Calculated properties

GGA-PBEsol predicts that monoclinic CuGe4Se2Te3 [Cm] has a density of 6.550 g/cm³, a mean distance to the nearest neighbour of 2.729 Å, a lattice constant a of 7.008 Å, a lattice constant b of 3.963 Å, a lattice constant c of 16.60 Å and a β of the conventional cell of 100.3 °.
GGA-PBEsol predicts that tetragonal SrNi2As2 (strontium nickel arsenide) [P4/nmm] has a density of 7.016 g/cm³, a mean distance to the nearest neighbour of 2.559 Å, a lattice constant a of 4.180 Å, a lattice constant c of 9.614 Å and a mean distance from the Ni site to its first shell of neighbours of 2.408 Å.
PBE+D3(BJ) gives hexagonal Mo2Se3Te [P-6m2] (P3m1 ordering, 15% unlike pairs) a density of 7.445 g/cm³, a mean distance to the nearest neighbour of 2.560 Å, a lattice constant a of 3.327 Å and a lattice constant c of 25.89 Å.
GGA-PBEsol gives delafossite AgInO2 [R-3m] a density of 7.213 g/cm³, a mean distance to the nearest neighbour of 2.090 Å, a lattice constant a of 3.286 Å, a lattice constant c of 18.82 Å and a mean distance from the Ag site to its 2 nearest neighbours of 2.059 Å. Measurements on it find a = 3.276, c = 18.875 Å (3-layer polytype, powder X-ray diffraction).
GGA-PBE predicts that Ba4PdO6 [R-3c] has a density of 6.386 g/cm³, a mean distance to the nearest neighbour of 2.327 Å, a lattice constant a of 10.31 Å, a lattice constant c of 12.75 Å and a mean distance from the Ba site to its first shell of neighbours of 2.784 Å.
r²SCAN gives tetragonal Sr2SnNbO6 (strontium tin niobium oxide) [P4/mmm] a density of 5.977 g/cm³, a mean distance to the nearest neighbour of 2.195 Å, a lattice constant a of 4.053 Å, a lattice constant c of 8.166 Å and a mean distance from the Sn site to its 6 nearest neighbours of 2.035 Å.
GGA-PBEsol predicts that rock-salt zirconium nitride [Fm-3m] (+2% isotropic strain within the (001) plane) has a density of 7.176 g/cm³, a mean distance to the nearest neighbour of 2.260 Å, a shortest distance from N to its first shell of neighbours of 2.260 Å, a longest distance from N to its first shell of neighbours of 2.321 Å and a strain normal to the (001) plane of -0.706 %. As measured, unstrained ZrN (Fm-3m) has a density of 7.32 g/cm³ (theoretical density).
GGA-PBE predicts that rhombohedral GaSc4N5 (gallium scandium nitride) [R-3m] has a density of 4.769 g/cm³, a mean distance to the nearest neighbour of 2.226 Å, a lattice constant a of 3.170 Å, a lattice constant c of 38.35 Å and a mean distance from the Ga site to its 6 nearest neighbours of 2.186 Å.
GGA-PBEsol predicts that cubic lanthanum zirconate [Fd-3m] (-1.6% uniaxial strain parallel to [001]) has a density of 6.180 g/cm³, a mean distance to the nearest neighbour of 2.155 Å, a shortest distance from O to its first shell of neighbours of 2.091 Å, a longest distance from O to its first shell of neighbours of 2.320 Å and a mean transverse strain of 0.471 %. When unstrained La2Zr2O7 (pyrochlore, Fd-3m) is measured, the density is 6.0941 g/cm³ (ceramic, theoretical density from XRD cell, X-ray lattice parameter).
GGA-PBEsol gives monoclinic HNiO2 [C2/m] a density of 4.943 g/cm³, a mean distance to the nearest neighbour of 1.552 Å, a lattice constant a of 11.00 Å, a lattice constant b of 2.814 Å, a lattice constant c of 3.983 Å and a β of the conventional cell of 90.01 °. In experiments on HNiO2 (β), the density is 4.68 g/cm³.
GGA-PBE predicts that trigonal Al2NP [P3m1] has a density of 2.690 g/cm³, a mean distance to the nearest neighbour of 2.054 Å, a lattice constant a of 3.504 Å, a lattice constant c of 11.49 Å and a mean distance from the Al site to its first shell of neighbours of 2.136 Å.
PBE+D3(BJ) gives BiSeCl [Pnma] a density of 6.516 g/cm³, a mean distance to the nearest neighbour of 2.839 Å, a lattice constant a of 7.050 Å, a lattice constant b of 4.005 Å, a lattice constant c of 11.67 Å and a mean distance from the Se site to its 3 nearest neighbours of 2.815 Å.
GGA-PBEsol gives trigonal AlInNSb [P3m1] a density of 5.394 g/cm³, a mean distance to the nearest neighbour of 2.157 Å, a lattice constant a of 3.877 Å, a lattice constant c of 6.566 Å and a mean distance from the N site to its 4 nearest neighbours of 2.194 Å.
GGA-PBEsol gives Fe2OTe [R-3m] (remark: not the ground state) a density of 7.687 g/cm³, a mean distance to the nearest neighbour of 2.282 Å, a lattice constant a of 3.356 Å, a lattice constant c of 16.96 Å and a mean distance from the Te site to its 6 nearest neighbours of 2.752 Å.
GGA-PBEsol gives HfV3Si4 [Pm] a density of 6.585 g/cm³, a mean distance to the nearest neighbour of 2.453 Å, a lattice constant a of 4.891 Å, a lattice constant b of 3.677 Å, a lattice constant c of 6.223 Å and a β of the conventional cell of 91.46 °.
GGA-PBE gives trigonal AsGa2P [P3m1] a density of 4.580 g/cm³, a mean distance to the nearest neighbour of 2.414 Å, a lattice constant a of 3.964 Å, a lattice constant c of 6.536 Å and a mean distance from the Ga site to its 4 nearest neighbours of 2.436 Å.
PBE+D3(BJ) gives rhombohedral AsSbSe2Te [R3m] a density of 6.233 g/cm³, a mean distance to the nearest neighbour of 2.780 Å, a lattice constant a of 3.988 Å, a lattice constant c of 27.99 Å and a mean distance from the As site to its 6 nearest neighbours of 2.812 Å.
GGA-PBEsol gives orthorhombic Hf2NbN3 (hafnium niobium nitride) [Immm] a density of 12.31 g/cm³, a mean distance to the nearest neighbour of 2.211 Å, a lattice constant a of 3.151 Å, a lattice constant b of 4.439 Å, a lattice constant c of 9.489 Å and a mean distance from the Hf site to its 6 nearest neighbours of 2.216 Å.
GGA-PBEsol predicts that orthorhombic WMoO6 (tungsten molybdenum oxide) [Pmma] (Pmma ordering, 33% unlike pairs) has a density of 5.594 g/cm³, a mean distance to the nearest neighbour of 1.821 Å, a lattice constant a of 7.497 Å, a lattice constant b of 3.769 Å and a lattice constant c of 7.896 Å.
GGA-PBEsol gives cubic Ta6SnGe (tantalum tin germanide) [Pm-3] (+1% isotropic strain within the (001) plane) a density of 14.96 g/cm³, a mean distance to the nearest neighbour of 2.657 Å, a shortest distance from Ge to its first shell of neighbours of 2.888 Å, a longest distance from Ge to its first shell of neighbours of 2.920 Å and a strain normal to the (001) plane of -0.855 %.
GGA-PBEsol gives cubic GeNiSi [F-43m] a density of 6.218 g/cm³, a mean distance to the nearest neighbour of 2.400 Å, a lattice constant a of 5.543 Å and a mean distance from the Ge site to its 4 nearest neighbours of 2.400 Å.
GGA-PBE gives rhombohedral Ge2MgO6Zn [R3] a density of 5.537 g/cm³, a mean distance to the nearest neighbour of 1.914 Å, a lattice constant a of 5.080 Å, a lattice constant c of 13.32 Å and a mean distance from the Ge site to its 6 nearest neighbours of 1.951 Å.
rev-vdW-DF2 gives Ge2BiAsTe5 [P3m1] (P3m1 order with 10% unlike pairs) a density of 6.761 g/cm³, a mean distance to the nearest neighbour of 2.948 Å, a lattice constant a of 4.238 Å and a lattice constant c of 33.70 Å.
GGA-PBEsol predicts that rhombohedral Mn2SeTe [R3m] (↑↓↑↓ spin stacking of (0001) planes) has a density of 5.145 g/cm³ and a mean distance to the nearest neighbour of 2.481 Å.